DFT-PBE run on Hf₄CN₂ (I4̄m2, #119) finished: atomic volume = 13.6 A^3/atom
DFT-PBE run on HfPtSi (hafnium platinum silicide) (Pnma, #62) finished: atomic volume = 16.3 A^3/atom [expt.: volume 15.91 Å³/atom (diffraction)]
DFT-PBEsol run on TaWN₂ (tantalum tungsten nitride) (P3m1, #156) finished: atomic volume = 12.2 A^3/atom
PET-OMAD-S (machine-learned potential) run on Sc₆AlInN₈ (scandium aluminum indium nitride) (Pmm2, #25) finished: atomic volume = 11.0 A^3/atom
DFT-PBEsol run on dicobalt carbide (Pnnm, #58) finished: atomic volume = 8.9 A^3/atom [expt.: volume 9.38 Å³/atom (diffraction)]
MACE-MPA-0 (machine-learned potential) run on BPS₂O₂ (C2, #5) finished: atomic volume = 15.5 A^3/atom
revPBE run on YInZn₂Si₂N₆ (P1, #1) finished: atomic volume = 12.7 A^3/atom
rev-vdW-DF2 run on Nb₆AlAu intermetallic (Pm3̄, #200) finished: atomic volume = 17.7 A^3/atom